We ran PBEsol on wurtzite ZnO [P63mc] (+0.8% biaxial strain in the (11-20) plane) and found that its volume per atom is 12 Å³/atom. In the lab, unstrained ZnO (P63mc) shows a volume of 11.90 Å³/atom (293 K, diffraction).